Calculated properties

Pd₃Ag₂Bi in Cmmm
functional: OFR2
volume per atom: 17.0 Å³ per atom

Cu₂Se₃ in Immm
functional: PBEsol
electronic density of states near the Fermi level (within about 0.2 eV): 0.330 states/eV per atom

SrIrGe₃ in I4mm, -0.75% uniaxial deformation along [110]
functional: r2SCAN
mean transverse strain ε_trans: 0.206 %

SrAu₂Se₂ in C2/c
functional: PBEsol
remark: without LO-TO splitting
highest phonon wavenumber at q = 0 (without LO–TO splitting): 220 1/cm

SrSn₂NiF₈ in P2/m, lattice parameters set to SrCo₂NiF₈ values
functional: PBEsol
avg. NN distance rNN: 2.066 Å
⟨d⟩ from the Sn site to its 6 NNs: 2.278 Å

Pb₃MgO in Pm3̄m
functional: r2SCAN
formation energy from the elements: -0.29 eV per atom

C₂ClNO in P1̄
functional: r²SCAN50
theoretical minimum vertical band gap: 8.131 eV

InBPAs in Pmn21
functional: PBEsol
volume per atom: 18.7 Å³ per atom

gamma-TeO₂, +1% uniaxial deformation along [001]
functional: rVV10
theoretical minimum vertical band gap: 2.971 eV
measured: unstrained TeO2 (alpha-TeO2 (paratellurite), P41212): smallest direct gap = 3.79 eV (powder, diffuse reflectance spectroscopy)

ZrRuFeSi in F4̄3m
functional: SevenNet-0 (machine-learned potential)
formation energy from the elements: -0.55 eV per atom

FeSbTe in P2₁/c
functional: r2SCAN
theoretical Eg: 0.43 eV

Cs₂YScSe₄ in P3̄m1, +2.4% biaxial strain parallel to (112̄0)
functional: BEEF-vdW
strain energy per atom: 7.794 meV per atom
mean in-plane normal stress in the tension-positive convention: 1.621 GPa

RuFe₂Al₃ in P4/mmm
functional: PBEsol
unit-cell edge length a: 2.906 Å
c: 8.621 Å
mass density: 6.699 g/cm^3
avg. NN distance rNN: 2.494 Å

Fe₂Ni₉Ge in P4/mmm
functional: PBEsol
elastic modulus C13: 175.9 GPa
elastic modulus C33: 301.9 GPa
elastic modulus C44: 131.3 GPa
maximum atom-resolved spin moment: 2.886 μB
Poisson's ratio (Voigt–Reuss–Hill average): 0.302
longitudinal acoustic velocity (polycrystalline average): 6.204 km s⁻¹

K₄AuCuAsP in Cm, pressurized to 2 GPa
functional: N12
volume per atom: 25.4 Å³ per atom

TiPtS2Se2 in P-3m1, -0.75% biaxial strain in the (11-20) plane
functional: BEEF-vdW
strain energy per atom: 0.528 meV per atom
mean in-plane normal stress in the tension-positive convention: -0.403 GPa